DFT results

r²SCAN gives corundum-type indium oxide [R-3c, rhombohedral] (+4.5% shear strain between [1-100] and [0001]) (remark: without LO-TO splitting) a highest zone-center phonon of 619 cm-1. In experiments on In2O3 (R-3c), the highest zone-centre phonon is 590 cm⁻¹ (the highest Raman-active mode, of Eg symmetry, at room temperature, by Raman scattering, on a powder). SevenNet-l3i5+D3(BJ) (machine-learned potential) predicts that zincblende aluminum phosphide [F-43m, cubic] (remark: without LO-TO splitting) has a highest zone-center phonon of 409 cm-1. Experiment gives it a zone-centre TO phonon of 13.2 THz, or 440.3 cm⁻¹. PBE gives a sheet of MoS2 (+2% uniaxial strain along a shortest lattice vector, other dimensions held) (remark: without LO-TO splitting) a highest zone-center phonon of 454 cm-1. PBE predicts that β-Sn [I41/amd] (-0.8% uniaxial strain along [110]) (remark: without LO-TO splitting) has a highest zone-center phonon of 123 cm-1. As measured, unstrained Sn (beta-Sn, body-centred tetragonal, I41/amd) has a highest zone-centre phonon of 125.1 cm⁻¹ (300 K, Raman scattering). MACE-MPA-0 (machine-learned potential) gives cubic potassium tantalate (remark: without LO-TO splitting) a highest zone-center phonon of 487 cm-1. As measured, KTaO3 (Pm-3m) has a highest zone-centre phonon of 543 cm⁻¹ (powder, 300 K, infrared reflectivity). SevenNet-l3i5 (machine-learned potential) gives SbRuFe2O6 [R3, rhombohedral] (remark: without LO-TO splitting) a highest zone-center phonon of 568 cm-1. PET-OMat-S (machine-learned potential) gives CsCl-type TiRu (+1.2% uniaxial strain along [110]) (remark: without LO-TO splitting) a highest zone-center phonon of 216 cm-1. MACE-MPA-0 (machine-learned potential) gives a 2D sheet of tin monoxide (+0.8% biaxial strain in its plane) (remark: without LO-TO splitting) a highest zone-center phonon of 410 cm-1. PET-OMat-S+D3(BJ) (machine-learned potential) predicts that HfSnSSe3 [P3m1, trigonal] (at 3 GPa) (remark: without LO-TO splitting) has a highest zone-center phonon of 333 cm-1. GFN1-xTB (tight binding) gives InGaN2 [P3m1, trigonal] (at 6 GPa) (remark: without LO-TO splitting) a highest zone-center phonon of 510 cm-1. PBE predicts that KPb2PCl2 [P-6m2, hexagonal] (at 8 GPa) (remark: without LO-TO splitting) has a highest zone-center phonon of 275 cm-1. EAM (force field) predicts that CuCoPtNi [Pmmm, orthorhombic] (remark: without LO-TO splitting) has a highest zone-center phonon of 282 cm-1. MACE-MPA-0 (machine-learned potential) predicts that ScZnTlC2 [P-4m2, tetragonal] (remark: without LO-TO splitting) has a highest zone-center phonon of 430 cm-1. PBE predicts that NiCuAl4 [P4/mmm, tetragonal] (remark: without LO-TO splitting) has a highest zone-center phonon of 359 cm-1. PET-OMAD-S (machine-learned potential) gives tetragonal silicon disulfide [I-42d, tetragonal] (-0.8% biaxial strain in the (001) plane) (remark: without LO-TO splitting) a highest zone-center phonon of 538 cm-1. In experiments on unstrained SiS2 (bulk chain structure of edge-sharing tetrahedra, Ibam), the highest zone-centre phonon is 630 cm⁻¹ (Raman). rigid-ion Morse (force field) predicts that ZrSn2TiO8 [I-4] (remark: without LO-TO splitting) has a highest zone-center phonon of 832 cm-1. MACE-MPA-0 (machine-learned potential) gives HfSnS4 [Cm, monoclinic] (remark: without LO-TO splitting) a highest zone-center phonon of 351 cm-1. EAM (force field) predicts that W3Re [P2/m, monoclinic] (remark: without LO-TO splitting) has a highest zone-center phonon of 235 cm-1. r²SCAN gives ThLa [Pm-3m] (remark: without LO-TO splitting) a highest zone-center phonon of 78 cm-1. PBE+D3 predicts that In2SeS [P-6m2] (remark: without LO-TO splitting) has a highest zone-center phonon of 274 cm-1. MACE-MPA-0 (machine-learned potential) predicts that CdZnSn2O6 [R3, rhombohedral] (remark: without LO-TO splitting) has a highest zone-center phonon of 585 cm-1. MACE-MPA-0 (machine-learned potential) gives 2H-SiGe (-3.6% uniaxial strain along [0001]) (remark: without LO-TO splitting) a highest zone-center phonon of 333 cm-1. In experiments on Si0.5Ge0.5 (diamond-type random alloy, Fd-3m), the highest zone-centre phonon is 490 cm⁻¹ (film, 300 K, Raman scattering). optB88-vdW gives CaGa2 [P63/mmc, hexagonal] (+2% biaxial strain in the (0001) plane) (remark: doubtful: the pseudopotential, basis or grid may have caused an error; without LO-TO splitting) a highest zone-center phonon of 233 cm-1. PET-MAD-S 1.6 (machine-learned potential) gives rutile SnO2 [P42/mnm] (+2.4% biaxial strain in the (110) plane) (remark: without LO-TO splitting) a highest zone-center phonon of 727 cm-1. Measurements on unstrained SnO2 (rutile, P42/mnm) find a highest zone-centre phonon of 782 cm⁻¹ (single crystal, B2g, Raman active). r²SCAN predicts that CoAgAl2 [P4/mmm, tetragonal] (+1% uniaxial strain along [001]) (remark: without LO-TO splitting) has a highest zone-center phonon of 358 cm-1. PET-MAD-S 1.6 (machine-learned potential) predicts that InGaAlN3 [P3m1, trigonal] (remark: without LO-TO splitting) has a highest zone-center phonon of 792 cm-1. PBE predicts that hieratite (potassium hexafluorosilicate) (+3% biaxial strain in the (001) plane) (remark: without LO-TO splitting) has a highest zone-center phonon of 706 cm-1. Experiment gives unstrained K2SiF6 (cubic, Fm-3m) a highest zone-centre phonon of 722 cm⁻¹ (powder, infrared and INS). SevenNet-0 (machine-learned potential) gives a 2D sheet of germanium monosulfide (+0.75% uniaxial strain along a shortest lattice vector) (remark: without LO-TO splitting) a highest zone-center phonon of 230 cm-1. PBEsol predicts that Si3C [P-4m2, tetragonal] (+3.6% biaxial strain in the (001) plane, other dimensions held) (remark: without LO-TO splitting) has a highest zone-center phonon of 578 cm-1. PBEsol gives rock-salt PbSe [Fm-3m] (remark: without LO-TO splitting) a highest zone-center phonon of 52 cm-1. In experiments on it, the zone-centre TO phonon is 44 cm⁻¹ (NaCl type, 77 K). CHGNet 0.3.0 (machine-learned potential) predicts that hexagonal yttrium oxide [P-3m1, trigonal] (-2% biaxial strain in the (10-10) plane) (remark: without LO-TO splitting) has a highest zone-center phonon of 504 cm-1. As measured, unstrained Y2O3 (Ia-3) has a highest zone-centre phonon of 592 cm⁻¹ (powder, Raman). PET-OMAD-S+D3(BJ) (machine-learned potential) predicts that wurtzite cadmium selenide (+1% uniaxial strain along [0001]) (remark: without LO-TO splitting) has a highest zone-center phonon of 193 cm-1.